Q: What does PBEsol give for a (100)-cut slab of barium titanium selenide Ba2TiSe4 (approximately 7 Å thick, indexed in the ordered unit cell, with S on the outermost Se sites) (remark: doubtful: the smearing may have much effect on the result)?
A: The E_vac − E_CBM is 4.09 eV.

Q: What does TASK give for the indium bismuth telluride InBiTe [Pnma, No. 62]?
A: The theoretical max. energy gap near EF is 1.369 eV and the theoretical occupied-unoccupied gap is 1.369 eV.

Task: estimate the HISS result for the lanthanum gallium antimonide La4GaSb [C2/c, No. 15].
Answer: density of states within about 0.4 eV of the Fermi energy 0.782 states/eV per atom

Q: What does PBEsol give for Sn on the Zn site (Sn_Zn) in wurtzite zinc telluride [P6_3mc, No. 186] (1 out of 18)?
A: The theoretical max. energy gap near EF is 0.462 eV and the theoretical occupied-unoccupied gap is 0.462 eV.
When ZnTe (P63mc) is measured, the band gap is 2.3 eV (nanostructure, micro-photoluminescence of single nanowires at room temperature).

Task: estimate the LDA result for a neutral S interstitial in Zr3AlS [Cmcm] (30-atom cell).
Answer: density of states within about 0.4 eV of the Fermi energy 0.621 states/eV per atom

Task: estimate the HSE06 result for S on the I site (S_I) (site 2 of 2) in potassium sodium yttrium iodide K2NaYI6 [R3, No. 146] (1 out of 18).
Answer: cell length a 8.446 Å, length of lattice vector c 21.33 Å, doped-site bond distance d_avg, averaged over the 4 nearest neighbours 3.090 Å and ΔV/V (per-atom volumes) -1.280 %

Q: What does PBEsol+SOC give for Sc3AsS2 [P-3m1]?
A: The density of states within about 0.4 eV of the Fermi energy is 0.422 states/eV per atom.

Q: What does r2SCAN give for the platinum cobalt nickel germanide PtCoNi2Ge4 [Pm, No. 6]?
A: The theoretical energy band gap is 0.00 eV.

Q: What does SOGGA give for a (010)-cut slab of WIrCo2 intermetallic (approximately 9 Å in thickness, {10-10}-oriented with respect to the parent hexagonal axes)?
A: The work function φ is 5.09 eV.

Q: What does HSE06 give for the vanadium cadmium chloride V2CdCl6 [C2/m, No. 12] (remark: not the ground state)?
A: The magnetization M is 0.67 μ_B/atom.

Q: What does r2SCAN+SOC give for Cr on the Mo site (Cr_Mo) (site 4 of 5) in ordered W0.375Mo0.625 [Pmm2, No. 25] (5% Cr doping)?
A: The density of states within about 0.4 eV of the Fermi energy is 0.529 states/eV per atom.

Q: What does HSE03 give for a (10-10) slab of MgRh3In2 intermetallic [P-3m1, No. 164] (film 3.9 angstroms in thickness)?
A: The density of states within about 0.2 eV of the Fermi energy is 0.586 states/eV per atom.